Calculated properties

Crystal & Space group & Case & Method & Remark & Result & measured \\
\hline
ordered Si$_{0.5}$Ge$_{0.5}$ & No. 164 & - & GFN1-xTB (tight binding) & - & lowest optical phonon at the zone centre (negative if imaginary) 41.85 cm⁻¹ & - \\
Ba2FeSnO6 & P4/mmm, no. 123 & -1.5% axial strain in the [001] direction & PBEsol & - & lattice constant a 4.069 Å; lattice constant c 7.857 Å; density 6.960 g/cm³; mean distance to the nearest neighbour 2.120 Å; shortest distance from Sn to its first shell of neighbours 2.034 Å; longest distance from Sn to its first shell of neighbours 2.086 Å & - \\
calcite lutetium orthoborate & - & +1% biaxial strain in the (0001) plane & r²SCAN & - & mean electron effective mass 0.45 electron masses & - \\
Cu$_{2}$GaScO$_{4}$ & No. 164 & on the lattice of Cu2GaAlO4 & PBEsol & without LO-TO splitting & highest zone-center phonon frequency 836 cm⁻¹ & - \\
PtLiSi & No. 216 & +3% biaxial strain in the (001) plane & MACE-MPA-0 (machine-learned potential) & - & lowest optical phonon at the zone centre (negative if imaginary) 220.5 cm⁻¹ & - \\
HgZnPt2F12 & P-1 & - & PBEsol & - & bulk modulus 54 GPa & - \\
GaNbS$_{4}$ & No. 10 & - & PBE+D3(BJ) & - & formation energy -0.76 eV per atom & - \\
CdTeMoO$_{6}$ & - & two-dimensional (2D) nanosheet, +1.5% uniaxial strain in its plane, at right angles to a shortest lattice vector & PBE0@PBE & - & calculated smallest direct gap 5.535 eV & - \\
Al$_{2}$LuO$_{6}$Y & P$\bar{3}$m1, trigonal & - & HSE06@PBE & - & calculated band gap 5.41 eV & - \\
ordered Al$_{0.25}$In$_{0.75}$P & No. 215 & - & PBE0 & - & calculated band gap 2.88 eV & Al0.25In0.75P (alloy, P63mc): band gap 2.05 eV (nanostructure, 300 K, cathodoluminescence) \\
Ag$_{2}$Al$_{3}$ & No. 164 & - & PET-OMat-S (machine-learned potential) & - & volume 18.3 Å³ per atom & - \\
InP (indium monophosphide) & - & +3.6% shear strain between [110] and [001] & PBE+D3(BJ) & - & energy relative to the unstrained cell 4.363 meV/atom; shear stress 1.506 GPa & - \\
HfNbSe$_{4}$ & No. 10 & at 3 GPa & r2SCAN+D3(BJ) & - & volume 21.8 Å³ per atom & - \\
ordered Sn$_{0.5}$Ge$_{0.5}$Te & No. 166 & - & LDA & without LO-TO splitting & highest zone-center phonon frequency 148 cm⁻¹ & - \\
In$_{2}$AlP$_{2}$Sb & No. 156 & - & PET-OMAD-S (machine-learned potential) & - & volume 26.3 Å³ per atom & - \\
PbSi$_{4}$C$_{5}$ & No. 119 & - & PBEsol & - & lattice constant a 3.191 Å; lattice constant c 22.84 Å; density 5.421 g/cm³; mean distance to the nearest neighbour 1.932 Å & - \\
NbZr$_{3}$O$_{8}$ & No. 166 & at 5 GPa & SevenNet-0 (machine-learned potential) & - & volume 11.0 Å³ per atom & - \\
InSc$_{2}$AlO$_{6}$ & No. 146 & +1.5% biaxial strain in the (0001) plane, other dimensions held & LAK & - & mean electron effective mass 0.51 electron masses & - \\
NaBaZrBiO6 & P4/nmm & -1.5% uniaxial strain along [110], other dimensions held & PBE & - & mean electron effective mass 0.38 electron masses & - \\
RuO$_{2}$ (ruthenia) & No. 136 & +1.2% biaxial strain in the (001) plane & GFN1-xTB (tight binding) & - & volume 10.7 Å³ per atom & unstrained RuO2 (P42/mnm): volume 10.46 Å³/atom (diffraction) \\
FeGeSSe & No. 26 & - & revPBE & not the ground state; doubtful: it includes the strain energy of another functional's geometry & formation energy 0.03 eV per atom & - \\
GaSb (gallium(III) antimonide) & - & +1.5% biaxial strain in the (110) plane & r2SCAN+SOC & - & lowest optical phonon at the zone centre (negative if imaginary) 212.8 cm⁻¹ & - \\
ZrTaTi$_{2}$Si$_{4}$ & No. 47 & - & PET-OMat-S (machine-learned potential) & - & lowest optical phonon at the zone centre (negative if imaginary) -82.86 cm⁻¹ & - \\
15R-ZnS & R3m & - & PBE & - & volume 20.2 Å³ per atom & volume 19.85 Å³/atom (15-layer polytype, diffraction) \\